Simulation summary

Within r2SCAN+U, UO3 [P63/mmc] (no spin) is found to have a calculated least direct gap of 1.71 eV. Experimentally, UO3 (P21) has a band gap of 2.17 eV (experimental value quoted from Idriss).
orthorhombic BaCu₂Te₂ [Pnma, No. 62] was studied in r2SCAN meta-GGA, where its formation energy equals -0.86 eV per atom.
Within HSE06 with spin-orbit coupling, B2 iron monosilicide is found to have a calculated band gap of 0.00 eV. Experimentally, FeSi (cubic, P213) has a band gap of 0.06 eV (approximate, below 100 K; gap closes at higher temperature).
Ac3Cu3As4 [C2/m] was studied in r2SCAN+rVV10, where its density equals 8.11 g/cm³, its energy above competing phases equals 60 meV/atom, its cohesive energy equals 4.65 eV/atom and its states at Fermi level equals 0.05 per eV per atom.
orthorhombic LiCoPdF₆ [Cmmm, No. 65] (element: Co) was studied in r2SCAN+U+V (U and V by linear response), where its largest moment of an atom by r2SCAN+U+V equals 3.16 μB.
Within r2SCAN meta-GGA, orthorhombic LiScSi₂O₆ [Pbcn, No. 60] is found to have an electronic permittivity by r2SCAN of 2.97.
Within r2SCAN meta-GGA, triclinic BP₃N₆ [P1, No. 1] is found to have a volume of 9.9 Å³ per atom.
Within r2SCAN meta-GGA, tetragonal Cs₂SnI₂Br₄ [I4/mmm, No. 139] is found to have a bulk modulus of 11 GPa.